Benchmark for Tl2PbZrS4 (C2/c)

### Volume
| source | value | notes |
|---|---|---|
| r2SCAN | 25.97 Å³/atom | calculated |
| PBE | 26.45 Å³/atom | calculated |
| r2SCAN+rVV10 | 25.4 Å³/atom | calculated |
| measured | 25.31 Å³/atom | 296 K, diffraction |